| crystal | symmetry | system | functional | result | lab value |
|---|---|---|---|---|---|
| Ti6GaC | R-3 | - | MACE-MPA-0 (machine-learned potential) | lowest optical phonon at the zone centre (negative if imaginary) 92.95 cm⁻¹ | - |
| Mn2Co3Al | Cmmm | (100) in-plane biaxial strain of +0.75% | r²SCAN | lowest optical phonon at the zone centre (negative if imaginary) 153.6 cm⁻¹ | - |
| GeSi2 | P-3m1 | - | GGA-PBEsol | lowest optical phonon at the zone centre (negative if imaginary) 73.74 cm⁻¹; mean lattice thermal conductivity at 300 K 64.58 W/(m K); lattice thermal conductivity across the c axis at 300 K 70.61 W/(m K); lattice thermal conductivity along the c axis at 300 K 52.52 W/(m K); mean lattice thermal conductivity at 300 K with a single isotope of each element 73.50 W/(m K) | - |
| SrHfF6 | R-3m | - | r²SCAN+D3(BJ)-ATM | lowest optical phonon at the zone centre (negative if imaginary) -72.88 cm⁻¹; mean electronic relative permittivity 2.305; long-wavelength refractive index (mean over directions) 1.518; birefringence (extraordinary less ordinary index) 0.027 | - |
| Pt3TeSSe4 | P3m1 | (0001) in-plane biaxial strain of -1% | r²SCAN+D3(BJ) | lowest optical phonon at the zone centre (negative if imaginary) 23.10 cm⁻¹ | - |
| gamma-indium monoselenide | - | [1-100] axis strained uniaxially by -1% | HSE06+D3 | lowest optical phonon at the zone centre (negative if imaginary) 39.89 cm⁻¹ | - |
| TiHfO4 | I41/a | at the lattice parameters of TiGeO4 | PBEsol+SOC | lowest optical phonon at the zone centre (negative if imaginary) 58.59 cm⁻¹ | - |
| B-type scandium oxide | - | +1.5% strain along [001], no Poisson relaxation | r²SCAN | lowest optical phonon at the zone centre (negative if imaginary) 116.1 cm⁻¹; mean electronic relative permittivity 4.628; long-wavelength refractive index (mean over directions) 2.151 | unstrained Sc2O3 (Ia-3): electronic permittivity 3.96 (square of refractive index), refractive index 1.9943 (single crystal, at 589.3 nm, small-prism refractometry) |
| MgAl2Se4 | P-42m | - | PET-OMAD-S (machine-learned potential) | lowest optical phonon at the zone centre (negative if imaginary) 81.73 cm⁻¹; mean lattice thermal conductivity at 300 K 9.176 W/(m K); lattice thermal conductivity across the c axis at 300 K 10.79 W/(m K); lattice thermal conductivity along the c axis at 300 K 5.957 W/(m K); mean lattice thermal conductivity at 300 K with a single isotope of each element 9.539 W/(m K) | - |
| Sn2C | I-4m2 | - | HSE | lowest optical phonon at the zone centre (negative if imaginary) 41.50 cm⁻¹ | - |
| HfPtCu2 | P4/mmm | - | r²SCAN | lowest optical phonon at the zone centre (negative if imaginary) 83.34 cm⁻¹ | - |
| chalcopyrite copper gallium diselenide | I-42d | (100) in-plane biaxial strain of +0.5% | HSE | lowest optical phonon at the zone centre (negative if imaginary) 64.26 cm⁻¹ | - |